First-principles data

formula	space group	system	functional	remark	mean atomic volume [Å^3/atom]	expt.
Ti3Mo3IrCu	R3	-	HSE12	-	14.9	-
ordered Ti0.5Hf0.5S1.5Se0.5	P3m1	-	vdW-DF-cx	-	20.8	-
Au3In	Pmmn	P = 6 GPa	r2SCAN	-	17.6	Au3In (Pmmn) at ambient pressure: volume = 17.98 Å³/atom (diffraction)
CuNiSi2Ti	I-4m2	-	HISS	-	12.8	-
Ce3GaO	Pm-3m	-	MACE-MPA-0 (machine-learned potential)	-	22.8	-
Al3Cu2	P-3m1	uniaxial strain ∥ [11-20]: +1%	PET-MAD-S 1.6 (machine-learned potential)	-	14.7	-
Cd2Se3Zn	P3m1	-	PBEsol	-	26.1	-
Mo5Nb	Cmmm	-	WC	-	15.8	-
CdLi2Se2SnTe2	C2	-	HSE06	-	29.3	-
Ba2N2Ni	Fmmm	-	PBEsol	doubtful: it relaxed to a cell whose proportions differ from the given one's by over 8%	20.7	-
As2Ta	P6422	-	HSE06	-	16.5	-
OP2Zr2	C2/m	-	r2SCAN	-	18.9	-
BePbSb2	I-42d	-	PET-OMAD-S (machine-learned potential)	-	28.6	-
delta-Pd2Al3	P-3m1	-1% biaxial strain in the (11-20) plane	SCAN	-	15.4	-
WP	P-6m2	-	r2SCAN-L	-	14.6	WP (Pnma): volume = 14.39 Å³/atom (diffraction)
AsLiNi2P	Cmcm	-	PBEsol	-	13.8	-
Be3Hg2SSe4	R3m	-	PET-OMAD-S (machine-learned potential)	-	20.5	-
Sr2Au2ZnSi5	Amm2	+1% uniaxial strain along [100]	r2SCAN	-	19.8	-
GeMoSi	C2/c	-	PBEsol	-	14.1	-
Pb4S3Se2Sr	Immm	-	PET-OMAD-S (machine-learned potential)	-	27.1	-
AgInIrMg	F-43m	-	r2SCAN	-	17.0	-
Ni2SnZr2	Cmmm	-	AM05	-	17.1	Ni2SnZr2 (P4/mbm): volume = 17.05 Å³/atom (diffraction)
ordered Si0.5Ge0.5	P-3m1	-0.75% equibiaxial strain in (0001)	PBEsol	-	21.0	-
AgCsRbSb	Ama2	-	LDA	-	35.5	-